First-principles data

DFT (r2SCAN) predicts that Os₂GaGe₂ (space group P-4c2, tetragonal) (remark: the magnetic order is undecided) has a largest atom-resolved magnetic moment of 0.20 μB, a saturation magnetization of 0.07 T, an absolute spin polarisation at the Fermi level of 13 % and a lowest energy among non-FM spin configurations, referenced to FM of 1 meV per magnetic atom. r²SCAN+U predicts that Cu₃FeTa₃O₁₂ (space group R-3, rhombohedral) (remark: the magnetic order is undecided) has a largest atom-resolved magnetic moment of 4.06 μB, a saturation magnetization of 0.11 T and a lowest energy among non-FM spin configurations, referenced to FM of -19 meV per magnetic atom. DFT (r2SCAN) predicts that Co₃RuB₅ (space group Cmcm, orthorhombic) (remark: the magnetic order is undecided) has a largest atom-resolved magnetic moment of 0.44 μB, a saturation magnetization of 0.00 T, an absolute spin polarisation at the Fermi level of 0.00 % and a lowest energy among non-FM spin configurations, referenced to FM of 0.0 meV per magnetic atom. DFT (r2SCAN) predicts that Ti₄Ta₅O (space group Immm, orthorhombic) (remark: the magnetic order is undecided) has a largest atom-resolved magnetic moment of 0.31 μB, a saturation magnetization of 0.00 T, an absolute spin polarisation at the Fermi level of 0.00 % and a lowest energy among non-FM spin configurations, referenced to FM of -3 meV per magnetic atom. DFT (r2SCAN) gives Ba₆PtGeBi (space group P-6, hexagonal) a largest atom-resolved magnetic moment of 0.06 μB, a saturation magnetization of 0.00 T, an absolute spin polarisation at the Fermi level of 0.00 % and a lowest energy among non-FM spin configurations, referenced to FM of -6.8 meV per magnetic atom. r²SCAN+U gives Ni3MnO6 (space group R3) a largest atom-resolved magnetic moment of 2.54 μB, a saturation magnetization of 0.13 T and a lowest energy among non-FM spin configurations, referenced to FM of -28 meV per magnetic atom. DFT (r2SCAN) gives Co3P (space group P4/nmm) (remark: the magnetic order is undecided) a largest atom-resolved magnetic moment of 2.03 μB, a saturation magnetization of 0.52 T, an absolute spin polarisation at the Fermi level of 25 % and a lowest energy among non-FM spin configurations, referenced to FM of 0.0 meV per magnetic atom. r²SCAN+U gives Mg₁₅NiO₁₆ (space group P4/mmm, tetragonal) a largest atom-resolved magnetic moment of 1.66 μB, a saturation magnetization of 0.00 T and a lowest energy among non-FM spin configurations, referenced to FM of -84 meV per magnetic atom. r²SCAN+U gives Ca3Cr2Si3O12 (space group Ia-3d) a largest atom-resolved magnetic moment of 2.46 μB, a saturation magnetization of 0.00 T and a lowest energy among non-FM spin configurations, referenced to FM of -1 meV per magnetic atom. DFT (r2SCAN) gives Li₄CoGa₂ (space group R-3m, rhombohedral) a largest atom-resolved magnetic moment of 1.42 μB, a saturation magnetization of 0.00 T, an absolute spin polarisation at the Fermi level of 0.00 % and a lowest energy among non-FM spin configurations, referenced to FM of -7 meV per magnetic atom. r²SCAN+U gives NaMnInF₆ (space group P4₂nm, tetragonal) (remark: the magnetic order is undecided) a largest atom-resolved magnetic moment of 4.27 μB, a saturation magnetization of 0.00 T and a lowest energy among non-FM spin configurations, referenced to FM of 0.0 meV per magnetic atom. DFT (r2SCAN) predicts that Co7ZnB4 (space group Amm2) has a largest atom-resolved magnetic moment of 1.51 μB, a saturation magnetization of 0.86 T, an absolute spin polarisation at the Fermi level of 47 % and a lowest energy among non-FM spin configurations, referenced to FM of 23 meV per magnetic atom. r²SCAN+U gives Cu₈ZnCoTa₆O₂₄ (space group R-3, rhombohedral) a largest atom-resolved magnetic moment of 2.67 μB, a saturation magnetization of 0.00 T and a lowest energy among non-FM spin configurations, referenced to FM of -5 meV per magnetic atom. DFT (r2SCAN) gives Cr2Mn3As3 (space group I4/mmm) a largest atom-resolved magnetic moment of 4.21 μB, a saturation magnetization of 0.38 T, an absolute spin polarisation at the Fermi level of 1 % and a lowest energy among non-FM spin configurations, referenced to FM of -176 meV per magnetic atom. DFT (r2SCAN) predicts that DyZrHg₂ (space group Fm-3m, cubic) (remark: 4f moments left out; the magnetic order is undecided) has a largest atom-resolved magnetic moment of 0.56 μB, a saturation magnetization of 0.14 T, an absolute spin polarisation at the Fermi level of 18 % and a lowest energy among non-FM spin configurations, referenced to FM of 4 meV per magnetic atom. DFT (r2SCAN) predicts that EuZnIn (space group Pnma) has a largest atom-resolved magnetic moment of 6.85 μB, a saturation magnetization of 0.00 T, an absolute spin polarisation at the Fermi level of 0.00 % and a lowest energy among non-FM spin configurations, referenced to FM of -7 meV per magnetic atom. In the lab, EuZnIn (alloy, Imma) shows a saturation moment per atom of 2.333 μB (in a saturating field, 5 K, magnetisation). r²SCAN+rVV10 predicts that KTl₃Mn₂Sn₂Te₈ (space group P222, orthorhombic) has a largest atom-resolved magnetic moment of 4.40 μB, a saturation magnetization of 0.00 T and a lowest energy among non-FM spin configurations, referenced to FM of -15 meV per magnetic atom. r²SCAN+U gives Er2VO5 (space group Pnma) (remark: 4f moments left out) a largest atom-resolved magnetic moment of 0.72 μB, a saturation magnetization of 0.00 T and a lowest energy among non-FM spin configurations, referenced to FM of -4 meV per magnetic atom. DFT (r2SCAN) gives MnTa₂Si₄N₉ (space group P3m1, trigonal) a largest atom-resolved magnetic moment of 2.32 μB, a saturation magnetization of 0.26 T, an absolute spin polarisation at the Fermi level of 71 % and a lowest energy among non-FM spin configurations, referenced to FM of 44 meV per magnetic atom. DFT (r2SCAN) gives IrV2O6 (space group P21/c) a largest atom-resolved magnetic moment of 0.57 μB, a saturation magnetization of 0.13 T, an absolute spin polarisation at the Fermi level of 52 % and a lowest energy among non-FM spin configurations, referenced to FM of 10 meV per magnetic atom. r²SCAN+rVV10 predicts that Ba₆Pt₂Si (space group P-3m1, trigonal) (remark: the magnetic order is undecided) has a largest atom-resolved magnetic moment of 0.43 μB, a saturation magnetization of 0.00 T, an absolute spin polarisation at the Fermi level of 0.00 % and a lowest energy among non-FM spin configurations, referenced to FM of -1 meV per magnetic atom. r²SCAN+rVV10 gives MnSb₂S₄ (space group R-3m, rhombohedral) a largest atom-resolved magnetic moment of 4.32 μB, a saturation magnetization of 0.00 T and a lowest energy among non-FM spin configurations, referenced to FM of -7 meV per magnetic atom. DFT (r2SCAN) predicts that Sc6Fe17Ga6As (space group Fm-3m) has a largest atom-resolved magnetic moment of 2.90 μB, a saturation magnetization of 1.15 T, an absolute spin polarisation at the Fermi level of 32 % and a lowest energy among non-FM spin configurations, referenced to FM of 37 meV per magnetic atom. r²SCAN+U predicts that BiMnGeO₅ (space group Pbam, orthorhombic) has a largest atom-resolved magnetic moment of 3.31 μB, a saturation magnetization of 0.00 T and a lowest energy among non-FM spin configurations, referenced to FM of -49 meV per magnetic atom. DFT (r2SCAN) gives Cr₄RuC₄ (space group R3m, rhombohedral) (remark: the magnetic order is undecided) a largest atom-resolved magnetic moment of 0.74 μB, a saturation magnetization of 0.00 T, an absolute spin polarisation at the Fermi level of 0.00 % and a lowest energy among non-FM spin configurations, referenced to FM of -3 meV per magnetic atom. r²SCAN+U gives LiNiAsO₄ (space group P2/c, monoclinic) a largest atom-resolved magnetic moment of 1.69 μB, a saturation magnetization of 0.00 T and a lowest energy among non-FM spin configurations, referenced to FM of -6 meV per magnetic atom. DFT (r2SCAN) predicts that NbC₈ (space group P6/mmm, hexagonal) has a largest atom-resolved magnetic moment of 1.15 μB, a saturation magnetization of 0.26 T, an absolute spin polarisation at the Fermi level of 8 % and a lowest energy among non-FM spin configurations, referenced to FM of 12 meV per magnetic atom. r²SCAN+U predicts that Cs5Tl3Ni8Cr12O48 (space group P1) (remark: the magnetic order is undecided) has a largest atom-resolved magnetic moment of 1.70 μB, a saturation magnetization of 0.04 T and a lowest energy among non-FM spin configurations, referenced to FM of -1 meV per magnetic atom. DFT (r2SCAN) gives Gd₂Ni₂O₇ (space group Fd-3m, cubic) (remark: the magnetic order is undecided) a largest atom-resolved magnetic moment of 6.78 μB, a saturation magnetization of 0.00 T and a lowest energy among non-FM spin configurations, referenced to FM of -3 meV per magnetic atom. r²SCAN+U gives BaMn₂VO₄(AsO₄) (space group I-42d, tetragonal) a largest atom-resolved magnetic moment of 4.18 μB, a saturation magnetization of 0.00 T and a lowest energy among non-FM spin configurations, referenced to FM of -39 meV per magnetic atom. DFT (r2SCAN) predicts that LiRuO₃ (space group R3c, rhombohedral) has a largest atom-resolved magnetic moment of 1.27 μB, a saturation magnetization of 0.00 T and a lowest energy among non-FM spin configurations, referenced to FM of -219 meV per magnetic atom. DFT (r2SCAN) predicts that Y₂Co₂Al (space group Immm, orthorhombic) has a largest atom-resolved magnetic moment of 1.49 μB, a saturation magnetization of 0.28 T, an absolute spin polarisation at the Fermi level of 25 % and a lowest energy among non-FM spin configurations, referenced to FM of 8 meV per magnetic atom.